formula & symmetry & case & functional & remark & result & lab value \\
\hline
hafnon (hafnium silicate) & - & +0.5% uniaxial strain along [001] & HSE06 & - & volume 10.8 Å³/atom & unstrained HfSiO4 (I41/amd): volume = 10.73 Å³/atom (diffraction) \\
rocksalt boron phosphide & - & - & PET-OMAD-S (machine-learned potential) & - & volume 9.8 Å³/atom & BP (F-43m): volume = 11.68 Å³/atom (diffraction) \\
pyrite-type ruthenium disulfide & No. 205 & at 3 GPa & PBEsol & - & shear modulus (Hill average) 136.1 GPa; Young's modulus (Hill average) 336.2 GPa; elastic constant C11 471.5 GPa; elastic constant C12 81.63 GPa; elastic constant C44 106.7 GPa & - \\
Ruddlesden–Popper Sr3Ti2O7 & No. 139 & +0.75% shear strain between [100] and [001] & PET-OMat-S (machine-learned potential) & - & energy relative to the unstrained cell 0.181 meV/atom; shear stress 0.584 GPa & - \\
AlB4P3As2 & No. 160 & - & PBEsol & - & volume 13.9 Å³/atom & - \\
Mg2CdZnO4 & No. 121 & +2.4% biaxial strain in the (001) plane & AM05 & - & energy relative to the unstrained cell 2.495 meV/atom; mean in-plane stress, positive in tension 1.328 GPa & - \\
TiRhGe & No. 194 & - & HSE06 & - & density of states within about 0.2 eV of the Fermi level 0.392 states/eV per atom; shear modulus (Hill average) 65.90 GPa; Young's modulus (Hill average) 177.8 GPa; elastic constant C11 345.4 GPa; elastic constant C12 162.0 GPa; elastic constant C13 124.9 GPa & - \\
Li3Al & No. 225 & - & HSE06 & - & density of states within about 0.2 eV of the Fermi level 0.356 states/eV per atom; mean Fermi velocity 9.393 10⁵ m/s & - \\
Ni2AuAg & No. 225 & - & r2SCAN & without LO-TO splitting & top optical phonon 211 cm-1 & - \\
Ru4NiPdAl4 & No. 38 & - & r2SCAN & - & mean distance from Pd to its 14 nearest neighbours 2.782 Å & - \\
HfPdNi2Ge2 & P4mm & +1% biaxial strain in the (001) plane & PBEsol & doubtful & Drude plasma energy (along c) 2.778 eV & - \\
AgNi2AlO4 & No. 121 & - & BEEF-vdW & - & net moment 0.50 μB/atom & - \\
CaGaP & P4/nmm & - & r2SCAN & - & energy of formation -0.83 eV/atom & - \\
BeCdSSe & No. 26 & - & PET-MAD-S 1.6 (machine-learned potential) & without LO-TO splitting & top optical phonon 590 cm-1 & - \\
AgCuAl2 & No. 25 & - & BEEF-vdW & - & volume 15.5 Å³/atom & - \\
Sn3Ge2CPb2 & No. 160 & - & PBEsol & - & volume 28.6 Å³/atom & - \\
RbCu2VS4 & Ama2 & - & HSE06 & - & volume 23.8 Å³/atom & volume = 22.71 Å³/atom (293 K, diffraction) \\
In2Se2S & No. 8 & - & r²SCAN+D3(BJ) & - & hole mass (harmonic mean over directions) 0.770 m_e & - \\
SnCGe2 & No. 115 & on the lattice of SnSiGe2 & PBEsol & doubtful & mean Fermi velocity 3.017 10⁵ m/s & - \\
Au2Bi2O2SSe & No. 99 & - & SevenNet-0+D3(BJ) (machine-learned potential) & - & lowest optical phonon at the zone centre (negative if imaginary) -98.26 cm⁻¹ & - \\
ordered Sn0.5Ge0.5Se2 & No. 12 & - & PET-OMAD-S+D3(BJ) (machine-learned potential) & doubtful: it relaxed to a cell whose proportions differ from the given one's by over 8% & shear modulus (Hill average) 17.11 GPa; Young's modulus (Hill average) 45.99 GPa; Poisson's ratio (Hill average) 0.344 & - \\
Fr2AgGaF6 & Fm-3m & -0.75% biaxial strain in the (111) plane & HSE06 & - & theoretical smallest direct gap 4.832 eV; energy relative to the unstrained cell 0.439 meV/atom; mean in-plane stress, positive in tension -0.515 GPa & - \\
indium vanadate (InVO4) & No. 30 & - & PBEsol & - & energy of formation -2.04 eV/atom & - \\
Rb2VI3F & No. 71 & - & r2SCAN & - & lowest optical phonon at the zone centre (negative if imaginary) 32.38 cm⁻¹ & - \\
WNi4 & R-3m & - & r²SCAN+SOC & - & largest spin moment on one atom 0.751 μB; largest orbital moment on one atom, in size 0.052 μB & - \\
Cu2CdSiSTe3 & No. 8 & - & PET-OMat-S (machine-learned potential) & - & energy of formation -0.25 eV/atom & - \\
BeMg4S3Te2 & No. 160 & - & HSE06 & - & theoretical smallest direct gap 2.005 eV & - \\
Ti2WNi & No. 123 & - & PET-OMat-S (machine-learned potential) & - & volume 14.9 Å³/atom & - \\
Ca2GeSiN4 & I-4 & - & PBEsol & - & lowest optical phonon at the zone centre (negative if imaginary) 148.8 cm⁻¹; mean electronic relative permittivity 5.379; long-wavelength refractive index (mean over directions) 2.319; birefringence (extraordinary less ordinary index) -0.055 & - \\
RbNaSn2Cl6 & No. 146 & on the lattice of KNaSn2Cl6 & HSE06 & - & theoretical band gap 3.90 eV & - \\
Ta2Pb & Cmcm & - & MACE-MPA-0 (machine-learned potential) & without LO-TO splitting & top optical phonon 135 cm-1 & - \\
ordered Mg0.6Zn0.4O & No. 71 & at 2 GPa & PET-OMat-S (machine-learned potential) & - & volume 9.7 Å³/atom & - \\